| Formula | Symmetry | Case | Theory | Remark | Result | measured |
|---|---|---|---|---|---|---|
| GeIn2O6Zn | R3 | - | r2SCAN meta-GGA | - | computed largest eigenvalue gap in the neighborhood of the Fermi level 2.141 eV; computed energy separation between the highest filled and lowest empty states 2.141 eV | - |
| YbBO3 | R-3c | - | r2SCAN meta-GGA | 4f levels left out | computed largest eigenvalue gap in the neighborhood of the Fermi level 6.117 eV; computed energy separation between the highest filled and lowest empty states 6.117 eV | - |
| Al2SiO5 | Pnnm | Sb substituting for Si, 1 in 4 | DD-RSH-CAM | doubtful | computed largest eigenvalue gap in the neighborhood of the Fermi level 3.921 eV | undoped Al2SiO5 (andalusite, Pnnm): band gap = 9.2 eV (300 K, normal-incidence specular reflectance) |
| zircon (O4SiZr) | - | - | DD-r²SCANH | - | computed largest eigenvalue gap in the neighborhood of the Fermi level 7.591 eV; computed energy separation between the highest filled and lowest empty states 7.591 eV | band gap = 7.1 eV (estimate from synchrotron-excited luminescence spectra) |
| KAgCl3 | C2/c | Na substituting for K, 1 in 6 | HISS | doubtful: the cells may differ in a second way, such as a distortion that only some of them made, so their differences needn't come from the stated change | computed largest eigenvalue gap in the neighborhood of the Fermi level 3.653 eV; computed energy separation between the highest filled and lowest empty states 0.813 eV | - |
| Pb7S3Se4 | Cm | Te_Se center (site 1 of 4), 1 in 12 | DD-RSH-CAM | - | computed largest eigenvalue gap in the neighborhood of the Fermi level 0.571 eV; computed energy separation between the highest filled and lowest empty states 0.571 eV | - |
| ordered ZnSe0.125Te0.875 | Cm | - | HSE06 hybrid DFT | - | computed largest eigenvalue gap in the neighborhood of the Fermi level 1.972 eV; computed energy separation between the highest filled and lowest empty states 1.972 eV | - |
| ordered Sn0.375Si0.625 | P-4m2 | Si_Sn (q = 0) center (site 1 of 2), 32-atom cell | HSE06 hybrid DFT | - | computed largest eigenvalue gap in the neighborhood of the Fermi level 0.705 eV; computed energy separation between the highest filled and lowest empty states 0.705 eV | - |
| OSb2Sr2Zn2 | P6_3/mmc | - | HISS | - | computed largest eigenvalue gap in the neighborhood of the Fermi level 1.365 eV; computed energy separation between the highest filled and lowest empty states 1.365 eV | - |
| CuNaS | P6_3/mmc | Na_Cu (q = 0) center, 24-atom cell | HISS | - | computed largest eigenvalue gap in the neighborhood of the Fermi level 2.167 eV; computed energy separation between the highest filled and lowest empty states 2.167 eV | - |
| Mg3O6W | P2_1/c | - | DSH | - | computed largest eigenvalue gap in the neighborhood of the Fermi level 5.897 eV; computed energy separation between the highest filled and lowest empty states 5.897 eV | - |
| YVO3 | Pnma | H substituting for O (4-fold site), 1 in 24 | HSE06 hybrid DFT | doubtful | computed largest eigenvalue gap in the neighborhood of the Fermi level 0.982 eV | undoped YVO3 (orthorhombic perovskite, G-type spin and C-type orbital order, Pnma): band gap = 1.5 eV (single crystal, 10 K, reflectivity with Kramers-Kronig analysis) |
| BiGeLiTe3 | P3m1 | Sb_Bi center, 1 in 4 | PBEsol0 | - | computed largest eigenvalue gap in the neighborhood of the Fermi level 1.719 eV; computed energy separation between the highest filled and lowest empty states 1.719 eV | - |
| Cs3PoSe | P-6 | S substituting for Po (site 2 of 2), 1 in 6 | r²SCAN+D3(BJ) | - | computed largest eigenvalue gap in the neighborhood of the Fermi level 1.352 eV; computed energy separation between the highest filled and lowest empty states 1.352 eV | - |
| Mg2S5TeZn4 | P3 | Zn_Mg (q = 0) center (4-fold site), 36-atom cell | HSEsol | - | computed largest eigenvalue gap in the neighborhood of the Fermi level 3.155 eV; computed energy separation between the highest filled and lowest empty states 3.155 eV | - |
| Cd5HgTe6 | P1 | V_Te (q = 0) center (site 1 of 6), 24-atom cell | HSE06 hybrid DFT | - | computed largest eigenvalue gap in the neighborhood of the Fermi level 1.292 eV; computed energy separation between the highest filled and lowest empty states 1.292 eV | - |
| Mg2O4Si | P-3m1 | Bi_Mg center (site 2 of 2), 1 in 12 | DSH | - | computed largest eigenvalue gap in the neighborhood of the Fermi level 3.599 eV; computed energy separation between the highest filled and lowest empty states 3.362 eV; net spin magnetic moment per cell 1 μB; largest local magnetic moment (spin contribution) 0.204 μB | undoped Mg2O4Si (forsterite, Pnma): band gap = 8.8 eV (298 K, approximate value) |
| AgCs2CuO4 | Amm2 | V_Cs (q = 0) center (6-fold site), 32-atom cell | HSE06 hybrid DFT | - | computed largest eigenvalue gap in the neighborhood of the Fermi level 2.273 eV; computed energy separation between the highest filled and lowest empty states 0.126 eV; net spin magnetic moment per cell 1 μB; largest local magnetic moment (spin contribution) 0.190 μB | - |
| MgBe2P2 | P-3m1 | neutral Be vacancy, 45-atom cell | DFT-LDA | - | computed largest eigenvalue gap in the neighborhood of the Fermi level 0.478 eV; computed energy separation between the highest filled and lowest empty states 0.000 eV | - |
| Ga5AlP2As4 | P3m1 | - | HISS | - | computed largest eigenvalue gap in the neighborhood of the Fermi level 1.853 eV; computed energy separation between the highest filled and lowest empty states 1.853 eV | - |
| INa2O6Sc | R-3 | - | HISS | - | computed largest eigenvalue gap in the neighborhood of the Fermi level 5.686 eV; computed energy separation between the highest filled and lowest empty states 5.686 eV | - |
| Al2Ga5Sb7 | R3m | Al_Sb (q = 0) center (site 6 of 7), 42-atom cell | HSE06 hybrid DFT | - | computed largest eigenvalue gap in the neighborhood of the Fermi level 0.453 eV; computed energy separation between the highest filled and lowest empty states 0.000 eV | - |
| NNiOSc | Pmmm | O_i (q = 0) center, 32-atom cell | HSE06 hybrid DFT | - | computed largest eigenvalue gap in the neighborhood of the Fermi level 2.238 eV; computed energy separation between the highest filled and lowest empty states 2.238 eV; net spin magnetic moment per cell 0.000 μB; largest local magnetic moment (spin contribution) 1.653 μB | - |
| Pb3SSe2 | P-1 | - | HSE06 hybrid DFT | - | computed largest eigenvalue gap in the neighborhood of the Fermi level 0.795 eV; computed energy separation between the highest filled and lowest empty states 0.795 eV | - |